Computed values

Compound & Symmetry & Case & Theory & Remark & Result & measured \\
\hline
FeAu2RhO4 & P2/m & - & r2SCAN+U & - & net magnetization 0.00 Bohr magnetons per atom & - \\
intermetallic La$_{3}$Cu$_{9}$Zn$_{2}$ & Immm & - & r²SCAN & - & V/N 17.2 A^3/atom & - \\
copper molybdenum oxide Cu$_{2}$MoO$_{4}$ & P2/c & temperature: 900, bands: hse06, carriers: electrons, doping: 19 & perturbation theory (r2SCAN+U) & - & high-frequency dielectric constant used as input to AMSET 7.6 & - \\
intermetallic TiNb$_{2}$ & P$\bar{3}$m1 & - & r2SCAN+Gutzwiller & - & mass enhancement in the Gutzwiller approximation 1.05; γ per f.u. (Gutzwiller) 9.7 mJ/(mol K²); r.m.s. on-site magnetic moment per Cartesian component at the largest-moment site (Gutzwiller method) 1.70 μB & - \\
cubic K$_{2}$Sn$_{2}$O$_{3}$ & - & - & ensemble Monte Carlo (on r2SCAN's valleys corrected by HSE06) & with couplings borrowed from higher states & maximum electron drift velocity 0.82 10⁷ cm/s; applied field needed to bring electrons to 90% of their highest drift velocity 590 kV/cm; longitudinal electron mobility (∥ E, Monte Carlo) 31 cm² V⁻¹ s⁻¹; ensemble-averaged electron energy at a field strength of 300 kV/cm 0.065 eV; average electron velocity over the first 50 nm at 300 kV/cm 0.54 10⁷ cm/s; drift velocity of electrons in an electric field of 300 kV/cm 0.55 10⁷ cm/s & - \\
scandium niobium boride ScNbB$_{4}$ & P6/mmm & (0001) surface & r²SCAN & - & vacuum work function 3.35 eV & - \\
vanadium sulfide V$_{4}$S$_{7}$ & P$\bar{3}$ & - & time-dependent r2SCAN & - & main EELS peak energy (TDDFT) 22.5 eV & - \\
cubic FeF$_{3}$ & Pm$\bar{3}$m & - & r2SCAN+U & - & V/N 14.3 A^3/atom & FeF3 (R-3c): volume = 12.98 Å³/atom (diffraction) \\